Simulation summary

When EuLiPSe₄ [#40] is calculated with AM05, the lattice constant a is 9.679 Å, the lattice constant b is 9.785 Å and the lattice constant c is 7.320 Å. In experiments on it, a = 10.559, b = 10.415, c = 6.492 Å (crystal structure refinement, on the paper's own axes).
When Pb₂NbO₈Se₂Cl [#4] is calculated with HSE06+D3, the formation energy is -1.46 eV per atom.
When aluminum bromide (AlBr₃) [#14] (using the r2SCAN-rVV10 relaxed structure) is calculated with RPA, the formation energy is -1.32 eV per atom. In the lab, it shows a formation enthalpy of -511 kJ/mol (298 K).
When KZn₄B₃O₉ [#13] is calculated with optB86b-vdW, the lattice constant a is 6.870 Å, the lattice constant b is 5.020 Å, the lattice constant c is 12.465 Å and the cell angle β is 91.97 degrees.
When titanite-type CaSi₂O₅ is calculated with rVV10, the lattice constant a is 6.417 Å, the lattice constant b is 8.497 Å, the lattice constant c is 6.616 Å and the cell angle β is 113.23 degrees. In the lab, it shows a = 6.342 Å (single crystal, single-crystal X-ray diffraction at room pressure, on the paper's own axes).
We ran r²SCAN0 on spinel cadmium chromium selenide and found that its bulk modulus is 77 GPa. Experiment gives it a bulk modulus of 81 GPa (powder, 300 K, synchrotron XRD in helium).
We ran vdW-DF3-opt2 on NiO [Fm-3m] and found that its isotropic shear modulus is 77.9 GPa, its isotropic Young's modulus is 208 GPa, its isotropic Poisson's ratio is 0.334, its elastic constant C11 is 372 GPa, its elastic constant C12 is 127 GPa and its elastic constant C13 is 127 GPa. Experiment gives NiO (Fm-3m) a shear modulus of 84 GPa (298 K, fully dense), a Young's modulus of 220 GPa (298 K, fully dense), a Poisson's ratio of 0.28 (single crystal, 298 K), a C11 of 270 GPa and a C12 of 125 GPa (298 K, ultrasonic).
When clausthalite (lead selenide) (using the r2SCAN-rVV10 relaxed structure) is calculated with r²SCAN+rVV10 with independent particles and HSE06's gap (remark: at long wavelengths), the refractive index is 4.10 and the birefringence is 0.000. When it is measured, the refractive index is 4.6 (at 3000 nm).
When Sr₂V₃O₁₈Se₅ [#62] is calculated with BLYP, the formation energy is -1.72 eV per atom.
We ran HSE06+D3 on wadeite-type potassium tetrasilicate and found that its computed band gap is 6.80 eV.
When L12 trinickel silicide is calculated with vdW-DF3-opt2, the lattice constant a is 3.487 Å. Experiment gives it a = 3.5 Å (L1_2).
We ran RPBE on cubic perovskite TlMnCl3 [Pm-3m] (remark: in its own antiferromagnetic order) and found that its magnetic moment is 0.00 μB per atom.
When tetragonal thallium indium diselenide [#140] is calculated with vdW-DF-cx, the formation energy is -0.51 eV per atom.
When CuBaTeF [#129] is calculated with r²SCAN+D4, the volume is 22.7 Å³ per atom.
We ran r²SCAN0 on KGaSnSe4 [I222] and found that its volume is 31.7 Å³ per atom.
We ran r²SCAN0 on B2 TiCo [Pm-3m] and found that its elastic constant C33 is 290 GPa, its elastic constant C44 is 124 GPa and its elastic constant C66 is 124 GPa. Measurements on it find a C44 of 68 GPa (rectangular parallelepiped resonance).
When α-tungsten monoboride is calculated with BEEF-vdW, the isotropic shear modulus is 204 GPa, the isotropic Young's modulus is 511 GPa, the isotropic Poisson's ratio is 0.252, the elastic constant C11 is 558 GPa, the elastic constant C12 is 236 GPa and the elastic constant C13 is 232 GPa. When WB (β, orthorhombic Bf CrB-type, Cmcm) is measured, the Young's modulus is 608 GPa.
When double perovskite barium zinc tungstate is calculated with r²SCAN+rVV10, corrected for spin-orbit coupling, the formation energy is -2.77 eV per atom.
When Heusler AlVMn₂ [#225] is calculated with rev-vdW-DF2, the formation energy is -0.33 eV per atom.
When Bi2Mo3O12 [P21/c] is calculated with r²SCAN+D4, the lattice constant a is 7.686 Å, the lattice constant b is 11.410 Å, the lattice constant c is 11.874 Å and the cell angle β is 114.84 degrees.
We ran r²SCAN+D4 on tetragonal dimanganese boride and found that its lattice constant a is 5.081 Å and its lattice constant c is 4.214 Å. As measured, it has a = 5.15, c = 4.21 Å (CuAl2 type (C16)).
When Ru₄EuSb₁₂ [#204] is calculated with PBE0, the Debye temperature is 313 K. As measured, it has a Debye temperature of 262 K (filled skutterudite, single crystal, calorimetric, fitted together with an Einstein mode).
When Cu₃Pt [#221] is calculated with vdW-DF2, the volume is 14.3 Å³ per atom.
When orthorhombic germanium selenide is calculated with HSE06, the static dielectric constant is 18.0.
When monoclinic CuO [C2/c] is calculated with rev-vdW-DF2, the formation energy is -0.69 eV per atom. In the lab, it shows a formation enthalpy of -155.2 kJ/mol (monoclinic, 298 K).
When C15 YFe2 [Fd-3m] is calculated with PBEsol, the volume is 15.0 Å³ per atom.
When beta-sodium ferrite is calculated with PBEsol, the computed band gap is 1.48 eV.
We ran RPBE on SbTeI [C2/m] (remark: it relaxed far from the starting structure) and found that its lattice constant a is 17.957 Å, its lattice constant b is 4.397 Å, its lattice constant c is 11.353 Å and its cell angle β is 136.40 degrees. As measured, SbTeI (C2/m) has a = 13.698, b = 4.229, c = 9.191 Å (monoclinic, single crystal, single-crystal XRD, on the paper's own axes).
We ran r²SCAN with independent particles and G0W0's gap, where absorption reaches 1 per μm on LiH [Fm-3m] (on the r2SCAN structure) and found that its computed optical gap is 5.46 eV.
When half-Heusler MnNiSb [F-43m] is calculated with r²SCAN, the longitudinal speed of sound is 4.93 km/s, the transverse speed of sound is 2.71 km/s and the Debye temperature is 349 K. Experimentally, it has a Debye temperature of 312 K (bulk, from wave vector dependent scattering, inelastic neutron scattering).
We ran LAK on monoclinic potassium hexafluoroyttrate and found that its computed band gap is 7.11 eV.
When orthorhombic perovskite terbium scandate (geometry: r2SCAN) is calculated with G₀W₀@PBE (remark: 4f levels left out), the computed least direct gap is 6.98 eV. Measurements on TbScO3 (Pnma) find a band gap of 5.61 eV (film, ellipsometry).